Simulation summary

## ordered Ge0.5Si2.5N4 [Pm], O at the N position (site 5 of 8), 1 in 16
PBEsol+D3 results
remark: doubtful
total magnetic moment per cell: 0.327 μ_B
largest local spin magnetic moment μ_spin: 0.032 μ_B

## AlTaO4 [Pbcn], (010) surface, 5.6 Å film
DFT-PBE results
ionization potential (IP): 7.49 eV

## Pd2Hf, (110)-oriented slab, about 10 Å thick
DFT-PBEsol results
work function: 4.41 eV

## Al2TaTi [Pmmm], neutral Ti monovacancy, 32-atom cell
DFT-PBEsol results
mean outward displacement of first-shell atoms from the defect site: -0.022 angstrom
maximum displacement of a host atom from its unrelaxed position: 0.043 angstrom

## Nb2O5 [Pmmn]
r²SCAN+D3(BJ) results
atomic volume: 13.9 Å^3/atom
experiment: Nb2O5 (C2/c): volume 11.91 Å³/atom (diffraction)

## In4Ga4Sb3AsBi4 [R3m]
PBE+D3 results
remark: doubtful: it includes the strain energy of another functional's geometry
E_mix (ref. InGaSbBi and InGaAsBi, both R3m): 12.74 meV/atom

## InAlSc4N6 [Cmmm]
MACE-MPA-0 (machine-learned potential) results
formation enthalpy: -1.37 eV per atom

## NaLiTaNbO6 [R3]
DFT-PBE results
lattice constant a: 5.389 angstrom
length of lattice vector c: 13.94 angstrom

## SnHfO4 [P21/m], (010) face, 6.9 Å film
PBE0@PBE results
theoretical lowest direct band-gap energy E_dir: 5.338 eV

## Al3Ga3Pt3PdLa2 [P3m1]
DFT-PBE results
remark: doubtful: it includes the strain energy of another functional's geometry
formation enthalpy: -0.86 eV per atom

## ordered Al0.25Ga0.75Sb [P-43m]
DFT (LDA) results
atomic volume: 27.9 Å^3/atom

## NbTaCN [Pm], Bi at the Nb position (site 3 of 3), 1 in 6
DFT-PBEsol results
average DOS within approximately ±0.4 eV of the Fermi level: 0.348 states/eV per atom

## CSi7 [Amm2], neutral Si-on-C antisite defect, 32-atom cell
DFT-PBEsol results
mean outward displacement of first-shell atoms from the defect site: 0.321 angstrom
maximum displacement of a host atom from its unrelaxed position: 0.343 angstrom

## KMgP [P4/nmm], Ba substituting for K, 1 in 8
SevenNet-0 (machine-learned potential) results
substitutional energy: -0.97 eV

## wurtzite BeTe [P63mc], (11-20) surface, 4.0 Å film
DFT-PBEsol results
ionization potential (IP): 5.95 eV

## ordered RuCl1.5Br1.5 [Amm2], neutral Cl monovacancy (site 1 of 2), 32-atom cell, from the pure elements
DFT-r2SCAN results
remark: doubtful: it includes the strain energy of another functional's geometry
ΔE_f: 2.51 eV

## 3C-GaP, (110) face, 5.8 Å film
PBE+SOC results
ionization potential (IP): 5.40 eV
experiment: ionisation energy 5.98 eV (single crystal, (110) face, 1x1 surface)

## HgY [Pm-3m], neutral interstitial Hg, 32-atom cell
DFT-r2SCAN results
maximum displacement of a host atom from its unrelaxed position: 1.288 angstrom

## Ga2Al2SiO8 [C2/m]
DFT-PBEsol results
electron effective mass m*: 0.34 m_0

## Al4Ni3 [C2/m], (001) face, 9.0 Å film
DFT-PBEsol results
average nearest-neighbour interatomic distance: 2.375 angstrom
geometric slab thickness excluding atomic radii: 7.400 angstrom
shortest interatomic distance d_min: 2.338 angstrom

## AgMg2Li [Fm-3m]
DFT-PBE results
average DOS within approximately ±0.4 eV of the Fermi level: 0.326 states/eV per atom

## TiPBr, two-dimensional crystal
DFT-r2SCAN results
remark: doubtful
conduction band minimum below the vacuum level: 4.19 eV

## AuCuSn2 [Pnnm], (010) surface, 14.6 Å film
rev-vdW-DF2 results
work function: 4.45 eV

## rock-salt CsI
DFT-r2SCAN results
theoretical lowest direct band-gap energy E_dir: 4.477 eV
experiment: CsI (Pm-3m): band gap 6.14 eV (at 9 K, by three-photon spectroscopy, on a single crystal)

## MoTaS2Se2 [P-6m2]
r²SCAN+rVV10 results
remark: doubtful
average DOS within approximately ±0.4 eV of the Fermi level: 0.371 states/eV per atom

## Mg [R-3m], (10-11) face, 11.0 Å film
LDA (VWN) results
remark: doubtful: it includes the strain energy of another functional's geometry
surface energy σ: 0.68 J/m^2
experiment: Mg (P63/mmc): mean surface energy 0.79 J/m²

## ZnCuYP2 [P3m1], neutral P monovacancy (next to 1 Cu and 3 Zn), 30-atom cell
DFT-PBEsol results
mean outward displacement of first-shell atoms from the defect site: -0.235 angstrom
maximum displacement of a host atom from its unrelaxed position: 0.283 angstrom

## YCeAg2Se4 [C2/m]
PBE0 results
largest local spin magnetic moment μ_spin: 0.992 μ_B

## WC [P63mc], (11-20) face, 9.4 Å film
DFT-PBE results
work function: 4.55 eV
experiment: WC (P-6m2): work function 4.3 eV (approximate value)

## AuBe [P213], Ag substituting for Au, 1 in 16
DFT-PBEsol results
remark: doubtful
average DOS within approximately ±0.4 eV of the Fermi level: 0.212 states/eV per atom

## paraelectric SbSI [Pnma], neutral Sb-on-S antisite defect, 24-atom cell
r²SCAN+D3(BJ) results
total magnetic moment per cell: 0.998 μ_B
largest local spin magnetic moment μ_spin: 0.164 μ_B

## CdMgSSe [P3m1], (11-20) surface, 6.3 Å film
DFT-PBEsol results
average nearest-neighbour interatomic distance: 2.454 angstrom
geometric slab thickness excluding atomic radii: 4.517 angstrom
shortest interatomic distance d_min: 2.373 angstrom